Computed values

At the PBE+U level, Mg2CrMnF10 (P21/c) shows a lattice constant a of 7.674 Å, a lattice constant b of 6.116 Å, a lattice constant c of 8.530 Å and a β of the conventional cell of 116.3 °.
At the GGA-PBE level, FeNiSi2 (P21) (+3% uniaxial strain along [100]) shows a lattice constant a of 4.588 Å, a lattice constant b of 4.434 Å, a lattice constant c of 4.430 Å, a density of 6.293 g/cm³, a mean distance to the nearest neighbour of 2.309 Å and a shortest distance from Si to its first shell of neighbours of 2.293 Å.
Experiment gives MgTe (wurtzite, P63mc) at ambient pressure a = 4.54, c = 7.39 Å (298 K) and a density of 3.85 g/cm³. According to GGA-PBE, wurtzite MgTe (P63mc) (at 6 GPa) has a lattice constant a of 4.408 Å, a lattice constant c of 7.167 Å, a density of 4.182 g/cm³, a mean distance to the nearest neighbour of 2.694 Å, a shortest distance from Te to its first shell of neighbours of 2.694 Å and a longest distance from Te to its first shell of neighbours of 2.700 Å.
According to GGA-PBEsol, ScInN2 (Cm) has a lattice constant a of 16.66 Å, a lattice constant b of 3.243 Å, a lattice constant c of 5.602 Å, a density of 6.556 g/cm³, a mean distance to the nearest neighbour of 2.249 Å and a β of the conventional cell of 109.4 °.
According to GGA-PBEsol, Sn3Ge (C2/m) (-0.75% uniaxial strain along [100]) has a lattice constant a of 11.29 Å, a lattice constant b of 11.24 Å, a lattice constant c of 3.119 Å, a density of 7.191 g/cm³, a mean distance to the nearest neighbour of 2.796 Å and a shortest distance from Sn to its first shell of neighbours of 2.824 Å.
Measurements on Cu3PS4 (Pmn21) find a = 7.289, b = 6.334, c = 6.083 Å (single crystal, 296 K, single-crystal XRD, on the paper's own axes). At the GGA-PBEsol level, Cu3PS4 (Pmn21) shows a lattice constant a of 7.163 Å, a lattice constant b of 6.238 Å, a lattice constant c of 5.990 Å, a density of 4.341 g/cm³ and a mean distance to the nearest neighbour of 2.151 Å.
At the GGA-PBEsol level, InGa2Sb3 (P3m1) shows a lattice constant a of 4.424 Å, a lattice constant c of 10.84 Å, a density of 5.601 g/cm³ and a mean distance to the nearest neighbour of 2.674 Å.
At the GGA-PBE level, Bi8Se3S (P3m1) (+1.6% uniaxial strain along [0001]) shows a lattice constant a of 4.210 Å, a lattice constant c of 24.74 Å, a density of 8.489 g/cm³, a mean distance to the nearest neighbour of 3.027 Å, a shortest distance from S to its first shell of neighbours of 2.913 Å and a longest distance from S to its first shell of neighbours of 3.257 Å.
At the GGA-PBEsol level, Sr2AlTaO6 (P4/mmm) shows a lattice constant a of 3.927 Å, a lattice constant c of 7.809 Å, a density of 6.608 g/cm³ and a mean distance to the nearest neighbour of 2.082 Å.
At the r²SCAN level, HfZr2TiO8 (C222) shows a lattice constant a of 5.574 Å, a lattice constant b of 10.42 Å, a lattice constant c of 5.580 Å, a density of 5.502 g/cm³ and a mean distance to the nearest neighbour of 2.012 Å.
According to PBE+U, K3Mn2FeO6 (P-1) has a lattice constant a of 6.390 Å, a lattice constant b of 7.542 Å and a lattice constant c of 8.656 Å.
According to GGA-PBEsol, CrTi3ZrN5 (I4mm) has a lattice constant a of 3.032 Å, a lattice constant c of 21.24 Å, a density of 6.069 g/cm³, a mean distance to the nearest neighbour of 2.056 Å, a shortest distance from Ti to its first shell of neighbours of 2.001 Å and a longest distance from Ti to its first shell of neighbours of 2.266 Å.